Simulation summary

| compound | space group | system | lab value | functional | remark | result |
|---|---|---|---|---|---|---|
| Na2TeO3 | P2_1/c, #14 | - | formation enthalpy -1003 kJ/mol | hybrid DFT (HSE06) | - | energy of formation -1.49 eV/atom |
| CaCo2P2 | I4/mmm | - | ordered moment 0.32 μB (collapsed tetragonal, powder, for Co, neutron diffraction) | DFT (r2SCAN) | - | largest atomic moment 0.74 μB; magnetisation 0.23 T; size of the spin polarisation at Fermi level 21 %; lead of parallel spins over the best other order 4 meV per magnetic atom |
| CaMoN3 | C2/m, #12 | - | - | hybrid DFT (HSE06) | - | calculated band gap 1.75 eV |
| B2 AuZn | Pm-3m | (111) surface | - | DFT (r2SCAN) | - | work function 4.59 eV |
| NiAl2O5 | Pnnm, #58 | - | - | r2SCAN+U | - | density 3.41 g/cm³; energy above competing phases 179 meV/atom |
| ScTi5N6 | C2/m, #12 | - | - | DFT (r2SCAN) | - | volume 9.7 Å³/atom |
| CaNiPd6 | Fm-3m, #225 | - | - | DFT (r2SCAN) | - | volume 15.4 Å³/atom |
| Ta5Mo2C5 | I4/mmm | - | - | DFT (r2SCAN) | - | shear modulus 184.3 GPa; Young's modulus 462 GPa |
| AlTiSe3 | R3m, #160 | - | - | r2SCAN+rVV10 | - | volume 22.7 Å³/atom |
| VI2 | Pnnm, #58 | - | - | a test of r2SCAN+U+rVV10's magnetic order (no splitting calculated) | not an altermagnet | mean altermagnetic splitting in HSE06 0.000 eV |
| KIrO4 | I4_1/amd, #141 | - | - | hybrid DFT (HSE06) | - | calculated least direct gap 2.12 eV; density 4.25 g/cm³; energy above competing phases 167 meV/atom |
| Ca4Ni3CoSi8O24 | P2, #3 | - | - | r2SCAN+U | - | bulk modulus 124 GPa |
| Li2Cu2O3 | P-1 | - | - | r2SCAN+U | the magnetic order is undecided | net moment 0.00 μB/atom |
| Mn3Te2Cl4 | P2_1/c, #14 | - | - | r2SCAN+rVV10 | - | bulk modulus 25 GPa |
| Cs3AgO | Pm-3m, #221 | - | - | hybrid DFT (HSE06) | - | calculated least direct gap 0.84 eV |
| AgI | Fm-3m, #225 | - | AgI (phase not stated): density 5.68 g/cm³ (298 K), cohesive energy 109 kcal/mol (four-coordinate structure) | r2SCAN+rVV10 | - | density 6.97 g/cm³; energy above competing phases 13 meV/atom; cohesive energy 2.57 eV/atom |
| Be3(BO3)(CO3)(OH) | P1, #1 | - | - | hybrid DFT (HSE06) | - | energy of formation -2.26 eV/atom |
| NiFe2TaO6 | P1, #1 | - | - | HSE06 fit to orders, Monte Carlo | - | Curie temperature by the fit to orders in HSE06 117 K |
| Co3Pd4B3 | P63mc | - | - | DFT (r2SCAN) | - | volume 11.0 Å³/atom |
| LiMgH3 | R3c, #161 | - | - | DFT (r2SCAN) | - | density 1.22 g/cm³; energy above competing phases 9 meV/atom; cohesive energy 2.40 eV/atom |
| Li3WO4(OH) | P-1, #2 | - | - | DFT (r2SCAN) | - | bulk modulus 65 GPa |
| CdTiN2 | Pna21 | - | - | DFT (r2SCAN) | - | mass that the first step takes up as O2 17.0 % |
| Ni5Pd30B4 | I4/m, #87 | - | - | DFT-PBEsol | - | density 11.18 g/cm³; energy above competing phases 20 meV/atom; states at Fermi level 0.78 per eV per atom |
| Cr5Sn | P-3m1 | double counting: fixed, bands: pbesol, kelvin: 600 | - | PBEsol+DMFT at 600 K with a fixed double counting, paramagnetic | - | paramagnet's gap by DMFT 0.0 eV; mass enhancement by DMFT 1.57; electronic heat capacity coefficient γ by DMFT, per formula unit 20.3 mJ/(mol K²); paramagnet's largest lasting local moment along one axis by DMFT 0.75 μB; largest instantaneous local moment along one axis by DMFT 2.15 μB |